DFT results

We ran rVV10 on mercurous nitrite (#14) (at 6 GPa) (remark: without LO-TO splitting) and found that its highest optical phonon frequency at Γ is 1362 cm⁻¹. We ran HSE06+BSE on ScKFr2I6 (#225) and found that its binding energy E_bind of the lowest momentum-direct exciton is 1.371 eV and its lowest bright exciton energy is 2.589 eV. When Mo4ZnGaC2 (P-6m2) is calculated with r2SCAN meta-GGA, the density of states within about 0.2 eV of the Fermi energy is 0.480 states/eV per atom. We ran r2SCAN meta-GGA on Ti2CaSrO6 (#26) and found that its calculated energy band gap is 2.75 eV. When AlIn4P3Sb2 (#44) is calculated with HSE06 hybrid DFT, the CBM effective mass is 0.07 m_e. We ran HSE06 hybrid DFT on Ta3V2 (I4/mmm) and found that its lowest zone-centre optic mode frequency (negative when imaginary) is 51.58 cm⁻¹. When Zn3CdSTe3 (#38) is calculated with DFT (PBEsol), the mean atomic volume is 27.0 Å^3/atom. We ran AM05 on Zr2RuSi2 (Immm) and found that its mean atomic volume is 16.4 Å^3/atom. When CsAgZnSe2 (I-4m2) is calculated with rMS-RPBEl, the mean atomic volume is 28.7 Å^3/atom. As measured, unstrained CuAlO2 (R-3m) has an electronic permittivity of 3.6 (single crystal, along c, refractive index from interference fringes). We ran r2SCAN+D3(BJ)-ATM on 2H delafossite copper aluminum oxide (-3.6% biaxial strain in the (11-20) plane) and found that its lowest zone-centre optic mode frequency (negative when imaginary) is 44.61 cm⁻¹, its average high-frequency dielectric constant is 5.332 and its n_∞ (orientational average) is 2.309. When Hg3STeSe (P21) is calculated with DFT (PBEsol), the polycrystalline shear modulus in the Voigt-Reuss-Hill approximation is 14.02 GPa, the modulus of elasticity (Hill average) is 38.45 GPa, the frequency of the highest optical mode at Γ in the computed cell is 256.7 cm⁻¹, the enthalpy of mixing ΔH_mix from the Cmc21 end members Hg3SSe2 and Hg3STe2 is 2.278 meV atom⁻¹, the isotropic Poisson ratio (VRH) is 0.372 and the longitudinal sound speed in the polycrystalline material is 2.942 km/s. When ordered YSb0.75As0.25 (#221) is calculated with HSE06 hybrid DFT, the calculated energy band gap is 0.00 eV. When Cu6AsN (#225) is calculated with AM05, the directional harmonic mean hole mass ⟨1/m_h*⟩⁻¹ is 0.332 m_e and the frequency of the highest optical mode at Γ in the computed cell is 626.0 cm⁻¹. We ran HSE06 hybrid DFT on Ag3SbO4 (#218) and found that its mean atomic volume is 15.9 Å^3/atom. We ran DFT (PBEsol) on Nb2SrBa3O9 (#164) and found that its lowest zone-centre optic mode frequency (negative when imaginary) is -106.5 cm⁻¹. We ran evGW0@r2SCAN on Zn3CdMg2Te6 (#156) (+1.6% biaxial strain in the (0001) plane) and found that its calculated energy band gap is 2.40 eV. When Al3Ta4 (#191) is calculated with r2SCAN meta-GGA, the volumetric mass density is 11.54 g cm⁻³, the average nearest-neighbor distance ⟨d_NN⟩ is 2.641 angstrom, the lattice parameter a is 5.113 angstrom, the unit-cell parameter c is 5.116 angstrom and the average distance from the Ta site to the atoms in its nearest-neighbour shell is 3.014 angstrom. We ran HSE06 hybrid DFT on Al5As4Sb (Imm2) (on the lattice of Ga5As4Sb) and found that its calculated minimum direct band gap is 1.563 eV. We ran DFT (PBEsol) on Cs4Zn2SnSi (Amm2) and found that its longitudinal sound speed in the polycrystalline material is 2.153 km/s, its polycrystalline transverse sound velocity is 1.063 km/s and its Debye temperature derived from elastic moduli is 105.0 K. When ZnGaLa (#12) is calculated with vdW-DF-cx (remark: doubtful: it includes the strain energy of another functional's geometry), the E_form is -0.57 eV atom⁻¹. We ran rVV10 on CdNbBr4 (#12) (remark: doubtful: it relaxed to a cell whose proportions differ from the given one's by over 8%) and found that its mean atomic volume is 28.8 Å^3/atom. When Cs4TeHI (#107) is calculated with r2SCAN meta-GGA, the E_form is -1.15 eV atom⁻¹. We ran r2SCAN meta-GGA on Cs2Ag2HfS4 (C222) and found that its mean atomic volume is 29.5 Å^3/atom. We ran MS-PBEl on Al3Ru4W (#139) (-1.5% uniaxial strain along [100]) and found that its density of states within about 0.2 eV of the Fermi energy is 0.301 states/eV per atom. When dimolybdenum nitride (#162) (on the lattice of Nb2N) is calculated with r2SCAN meta-GGA, the density of states within about 0.2 eV of the Fermi energy is 0.681 states/eV per atom. We ran HSE06 hybrid DFT on Hg4PbSe2Te3 (#119) and found that its E_form is -0.25 eV atom⁻¹. We ran r2SCAN0 on AlInO3 (#160) (-1.2% biaxial strain in the (11-20) plane) and found that its calculated minimum direct band gap is 5.388 eV. We ran DFT (PBEsol) on AlZn2SrSi (#44) (remark: without LO-TO splitting) and found that its highest optical phonon frequency at Γ is 339 cm⁻¹. When HfBiCuS4 (#74) is calculated with SOGGA11 (remark: doubtful: it includes the strain energy of another functional's geometry), the E_form is -0.78 eV atom⁻¹. We ran DFT-LDA on Os2SrO6 (#162) (+1.5% biaxial strain in the (0001) plane, other dimensions held) and found that its E_strain is 7.377 meV atom⁻¹ and its average in-plane normal stress (+ tensile, − compressive) is 5.759 GPa. We ran r2SCAN meta-GGA on Pb3SnC2Ge2 (#25) (remark: without LO-TO splitting) and found that its highest optical phonon frequency at Γ is 463 cm⁻¹. We ran DFT-LDA on Au3Co (#166) and found that its net magnetic moment μ is 0.43 μ_B/atom.